Calculated properties

| crystal | symmetry | theory | remark | result | experimental value |
|---|---|---|---|---|---|
| RuSn | P213 | DFT-HSE06 | - | calculated minimum direct band gap 0.54 eV; calculated SOC-corrected band gap 0.34 eV | - |
| TlSbO2 | Pbcm, orthorhombic | DFT-HSE06 | - | calculated minimum direct band gap 3.04 eV; calculated SOC-corrected band gap 2.97 eV | - |
| Ta2SiO7 | C2/c, monoclinic | DFT-HSE06 | - | calculated minimum direct band gap 5.20 eV; calculated SOC-corrected band gap 5.15 eV | - |
| B2AsPS6 | R3, rhombohedral | DFT-HSE06 | - | calculated minimum direct band gap 3.55 eV; calculated SOC-corrected band gap 3.18 eV | - |
| Mo3Sr8BaO18 | P1, triclinic | DFT-HSE06 | - | calculated minimum direct band gap 3.67 eV | - |
| TaAuAgLiO4 | P2/c, monoclinic | DFT-HSE06 | - | calculated minimum direct band gap 2.49 eV; calculated SOC-corrected band gap 2.37 eV; mass per unit volume 8.86 g/cc; signed distance to the hull of all other phases (positive above) 24 meV atom⁻¹ | - |
| KGdOF2 | Pnma | DFT-HSE06 | - | calculated minimum direct band gap 4.50 eV | - |
| LiB3N | P-3m1, trigonal | r²SCANh | - | calculated minimum direct band gap 3.60 eV; mass per unit volume 2.26 g/cc; signed distance to the hull of all other phases (positive above) 267 meV atom⁻¹ | - |
| calcium silicon nitride (CaSiN2) | Pbca, orthorhombic | DFT-HSE06 | - | calculated minimum direct band gap 4.90 eV | optical gap = 4.5 eV (at an unstated temperature, by diffuse reflectance) |
| Re2MoAs7 | I4/mmm, tetragonal | DFT-HSE06 | - | calculated minimum direct band gap 1.51 eV | - |
| ZnGe2S2Br2 | Pm, monoclinic | DFT-HSE06 | - | calculated minimum direct band gap 1.74 eV; calculated SOC-corrected band gap 1.59 eV | - |
| Al5O10As | P-1, triclinic | DFT-HSE06 | - | calculated minimum direct band gap 5.32 eV | - |
| HoNaGe2Te4 | R-3m, rhombohedral | DFT-HSE06 | 4f levels left out | calculated minimum direct band gap 1.99 eV; calculated SOC-corrected band gap 1.23 eV | - |
| scandium tungstate (Sc2W3O12) | R-3c, rhombohedral | DFT-HSE06 | - | calculated minimum direct band gap 5.81 eV; calculated SOC-corrected band gap 5.72 eV | - |
| Ga15La8AsO36 | Cm, monoclinic | DFT-HSE06 | - | calculated minimum direct band gap 4.06 eV; calculated SOC-corrected band gap 3.99 eV; mass per unit volume 5.82 g/cc; signed distance to the hull of all other phases (positive above) 112 meV atom⁻¹ | - |
| Mg2HfO4 | P4122 | DFT-HSE06 | - | calculated minimum direct band gap 6.59 eV | - |
| BaTa2S4 | Pbcm | DFT-HSE06 | - | calculated minimum direct band gap 1.05 eV | - |
| VAg3Se4 | P-43m, cubic | DFT-HSE06 | - | calculated minimum direct band gap 1.76 eV; calculated SOC-corrected band gap 1.54 eV | - |
| CaZn(SO4)2 | C2/m | DFT-HSE06 | - | calculated minimum direct band gap 7.10 eV; mass per unit volume 3.27 g/cc; signed distance to the hull of all other phases (positive above) 24 meV atom⁻¹ | - |
| SrBa3C6 | P1, triclinic | DFT-HSE06 | - | calculated minimum direct band gap 1.01 eV; calculated SOC-corrected band gap 1.01 eV | - |
| SnIn2ZnSb4 | I-42m, tetragonal | DFT-HSE06 | - | calculated minimum direct band gap 0.41 eV | - |
| Pd2La2O5 | P4_2/m, tetragonal | DFT-HSE06 | - | calculated minimum direct band gap 3.01 eV; calculated SOC-corrected band gap 2.87 eV; mass per unit volume 7.54 g/cc; signed distance to the hull of all other phases (positive above) -56 meV atom⁻¹ | density = 7.555 g/cm³ (powder, X-ray) |
| thallium tungstate (Tl2WO4) | P-1, triclinic | DFT-HSE06 | - | calculated minimum direct band gap 4.09 eV | - |
| TiZnCuKS4 | Ama2, orthorhombic | DFT-HSE06 | - | calculated minimum direct band gap 2.87 eV | - |